Computed values

Q: What does DD-r2SCANH give for a neutral In vacancy (V_In) (site 2 of 2) in Br6 Cs1 In2 Y1 in R3, #146 (30-atom cell) (remark: doubtful)?
A: The calculated largest energy gap near the Fermi level is 2.243 eV.

Task: estimate the PBEsol0 result for Sn replacing Pb (Sn_Pb) in H6 K2 O6 Pb1 in R-3, #148 (1 in 4).
Answer: calculated largest energy gap near the Fermi level 4.880 eV and calculated E_LUMO − E_HOMO 4.880 eV

Task: estimate the RS-DDH result for a neutral O interstitial in Ga6NP5 in C222 (24-atom cell).
Answer: calculated largest energy gap near the Fermi level 1.618 eV and calculated E_LUMO − E_HOMO 1.618 eV

Q: What does HSE give for Te replacing Se (Te_Se) (site 2 of 3) in Ba6 S1 Se5 in C2/m, #12 (1 in 15)?
A: The calculated largest energy gap near the Fermi level is 2.762 eV and the calculated E_LUMO − E_HOMO is 2.762 eV.

Task: estimate the DSH result for a neutral O vacancy (V_O) (next to 1 Ir) in Ir1 La6 O12 in R-3, #148 (38-atom cell) (remark: doubtful).
Answer: calculated largest energy gap near the Fermi level 2.530 eV

Q: What does TM give for H4CoO2Br2 in C2/m (remark: doubtful)?
A: The calculated largest energy gap near the Fermi level is 1.427 eV.

Task: estimate the HISS result for Cd replacing Na (Cd_Na) in H3 N1 Na1 O3 P1 in P63, #173 (1 in 6).
Answer: calculated largest energy gap near the Fermi level 4.794 eV, calculated E_LUMO − E_HOMO 1.614 eV, total spin moment m_s of the cell 1 μB and largest atomic spin magnetic moment 0.378 μB

Q: What does HSE give for Ag2 Cd1 S4 Sn1 in I-42m, #121?
A: The calculated largest energy gap near the Fermi level is 1.343 eV and the calculated E_LUMO − E_HOMO is 1.343 eV.

Q: What does HSE give for As3 Ga4 In3 P4 in R3m, #160?
A: The calculated largest energy gap near the Fermi level is 0.923 eV and the calculated E_LUMO − E_HOMO is 0.923 eV.

Q: What does HSE give for Ga substituting for Sn (site 2 of 3) in Sn3Ge4Si3 in Imm2 (1 in 9)?
A: The calculated largest energy gap near the Fermi level is 0.446 eV and the calculated E_LUMO − E_HOMO is 0.000 eV.

Task: estimate the GGA-PBEsol result for a neutral Li self-interstitial (Li_i) in Br1 Li6 O5 P1 in F-43m, #216 (52-atom cell).
Answer: calculated largest energy gap near the Fermi level 5.130 eV and calculated E_LUMO − E_HOMO 0.000 eV

Q: What does mBEEF give for Ga substituting for Cd (site 4 of 7) in Cd7HgSe7Te in P3m1 (4.76% Ga) (remark: doubtful: the cell isn't fully relaxed)?
A: The calculated largest energy gap near the Fermi level is 0.247 eV and the calculated E_LUMO − E_HOMO is 0.000 eV.

Q: What does AK13 give for a neutral N vacancy (V_N) (4-fold site) in Al1 N2 Sc1 in Pmc21, #26 (32-atom cell)?
A: The calculated largest energy gap near the Fermi level is 0.947 eV and the calculated E_LUMO − E_HOMO is 0.515 eV.

Task: estimate the r²SCAN result for a neutral O vacancy (V_O) (site 3 of 3) in Hf1 La2 O5 in C2/c, #15 (48-atom cell).
Answer: calculated largest energy gap near the Fermi level 2.906 eV and calculated E_LUMO − E_HOMO 0.922 eV

Task: estimate the DD-RSH-CAM result for a neutral Se vacancy (V_Se) (site 2 of 2) in Cd3 S1 Se1 Te1 in Pm, #6 (24-atom cell).
Answer: calculated largest energy gap near the Fermi level 1.932 eV and calculated E_LUMO − E_HOMO 1.932 eV

Task: estimate the HSE result for Pb replacing Ga (Pb_Ga) (site 1 of 6) in As4 Ga6 P1 Sb1 in Cm, #8 (1 in 18).
Answer: calculated largest energy gap near the Fermi level 0.575 eV and calculated E_LUMO − E_HOMO 0.000 eV

Q: What does r2SCAN-L give for Al2 Ga3 N4 P1 in Cm, #8?
A: The calculated largest energy gap near the Fermi level is 0.620 eV and the calculated E_LUMO − E_HOMO is 0.620 eV.

Q: What does DSH give for a neutral In vacancy (V_In) (site 3 of 3) in Al3 Ga1 In3 N7 in R3m, #160 (42-atom cell)?
A: The calculated largest energy gap near the Fermi level is 0.868 eV, the calculated E_LUMO − E_HOMO is 0.868 eV, the total spin moment m_s of the cell is 3 μB and the largest atomic spin magnetic moment is 0.650 μB.

Q: What does HSEsol give for neutral Ca on the Ba site (Ca_Ba) in Ba1 Ca1 S3 Zn1 in Cmcm, #63 (36-atom cell)?
A: The calculated largest energy gap near the Fermi level is 3.052 eV and the calculated E_LUMO − E_HOMO is 3.052 eV.

Task: estimate the HSE result for Sn replacing Cr (Sn_Cr) in Cr1 Na2 O4 Sc1 in P2/m, #10 (1 in 4).
Answer: calculated largest energy gap near the Fermi level 2.783 eV, calculated E_LUMO − E_HOMO 0.854 eV, total spin moment m_s of the cell 8 μB and largest atomic spin magnetic moment 2.882 μB

Q: What does HSE give for N replacing S (N_S) in Au1 Hg1 Rb1 S2 in P-1, #2 (1 in 12) (remark: doubtful)?
A: The calculated largest energy gap near the Fermi level is 1.250 eV.

Q: What does HSE give for Mg1 S4 Se2 Zn5 in Cm, #8?
A: The calculated largest energy gap near the Fermi level is 3.073 eV and the calculated E_LUMO − E_HOMO is 3.073 eV.

Task: estimate the GGA-PBEsol result for Sr replacing Ba (Sr_Ba) in Ba2 La1 Nb1 O6 in C2/m, #12 (1 in 6).
Answer: calculated largest energy gap near the Fermi level 3.153 eV and calculated E_LUMO − E_HOMO 3.153 eV

Q: What does LDA give for Ga4 In4 S1 Se7 in Cm, #8?
A: The calculated largest energy gap near the Fermi level is 0.229 eV and the calculated E_LUMO − E_HOMO is 0.229 eV.

Task: estimate the HSE result for a neutral P vacancy (V_P) (site 2 of 3) in Al5 As3 Ga1 P3 in Pmm2, #25 (24-atom cell).
Answer: calculated largest energy gap near the Fermi level 1.032 eV and calculated E_LUMO − E_HOMO 0.000 eV

Task: estimate the r²SCAN result for Se replacing S (Se_S) (site 1 of 3) in Ag2 Cd1 S4 Si1 in Pmn21, #31 (1 in 16).
Answer: calculated largest energy gap near the Fermi level 1.429 eV and calculated E_LUMO − E_HOMO 1.429 eV
Experimentally, undoped Ag2 Cd1 S4 Si1 (Pmn21) has a band gap of 2.56 eV (powder, diffuse reflectance).

Q: What does HSE give for boron at the zinc position in stannite-type Cu₂GeS₄Zn (1 in 4)?
A: The calculated largest energy gap near the Fermi level is 0.286 eV and the calculated E_LUMO − E_HOMO is 0.000 eV.
When undoped Cu2GeS4Zn (stannite, I-42m) is measured, the band gap is 2.25 eV (300 K, direct).

Task: estimate the DSH result for a neutral H interstitial in Rb2KRhCl6 in P-3m1 (30-atom cell).
Answer: calculated largest energy gap near the Fermi level 5.349 eV, calculated E_LUMO − E_HOMO 5.349 eV, total spin moment m_s of the cell 1 μB and largest atomic spin magnetic moment 0.832 μB

Task: estimate the GGA-PBEsol result for Li substituting for Zn in HgZnS2 in I-42d (1 in 8).
Answer: calculated largest energy gap near the Fermi level 0.754 eV and calculated E_LUMO − E_HOMO 0.000 eV

Task: estimate the HSE result for Se replacing Sb (Se_Sb) (site 2 of 2) in As2 Ga5 Sb3 in I-4m2, #119 (1 in 9).
Answer: calculated largest energy gap near the Fermi level 0.550 eV and calculated E_LUMO − E_HOMO 0.000 eV

Task: estimate the r²SCAN result for S substituting for N (site 1 of 6) in Y2Sc3AlN6 in Pm (1 in 12).
Answer: calculated largest energy gap near the Fermi level 0.749 eV and calculated E_LUMO − E_HOMO 0.000 eV

Q: What does r2SCAN+D3(BJ) give for a neutral interstitial O atom (O_i) in Ba1 F1 Se2 Y1 in P4/mmm, #123 (30-atom cell)?
A: The calculated largest energy gap near the Fermi level is 2.160 eV and the calculated E_LUMO − E_HOMO is 2.160 eV.